Simulation summary

Compound; Space group; System; Method; Remark; Largest spin moment on one atom [μB]; measured
pyrite-type MgO₂; -; As atom occupying a Mg lattice site, 1 in every 16 substituted; HSE06; doubtful: the cell's symmetry or starting geometry may have kept it from a lower structure; 0.067; -
AlVO₃; P2₁/m; -; vdW-DF2; not the ground state; 1.835; -
cubic double perovskite NbAlSr₂O₆; -; Y atom occupying a Nb lattice site, 1 in every 4 substituted; r²SCAN; -; 0.167; -
CaTiF6; R-3; In substituting for Ti, 1 in 4; PBEsol+U; -; 0.123; -
melilite-type CoSr₂Ge₂O₇; -; -; optPBE-vdW; -; 2.535; ordered moment 2.81 μB (for Co, 2.5 K, neutron powder diffraction)
juangodoyite CuNa₂C₂O₆; P2₁/c; -; PBEsol; -; 0.589; -
VSb2Se4; C2/m; -; EV93; -; 2.548; -
double perovskite CoPb₂TeO₆; C2/m; -; r2SCAN+rVV10; -; 2.629; CoPb2TeO6 (monoclinic ordered double perovskite, P21/c): ordered moment 2.43 μB (for Co, 5 K, neutron powder diffraction)
MnInF₃; C2/m; -; r2SCAN+rVV10; not the ground state; 4.361; -
(100)-oriented U₃O₈ surface; Cmmm; 6.9 Å slab; HSE12; -; 0.844; -
MoCs₂OCl₅; I4mm; -; r2SCAN+D3(BJ)-ATM; -; 0.481; -
Ca2MnI6; P-31m; -; r2SCAN+rVV10; -; 4.656; -
MnFr₂Cl₄; I4/mmm; -; r2SCAN+rVV10; -; 4.522; -
Mg4VO5; I4/m; (001) surface, 4.2 Å film; r²SCAN; not the ground state; 2.384; -
Fe₂Cs₄O₅; C2/c; -; MS-PBEl; not the ground state; 3.934; -
(112̄0)-oriented CoSrAsO₆ surface; P312; 7.3 Å slab; HSE06; -; 1.176; -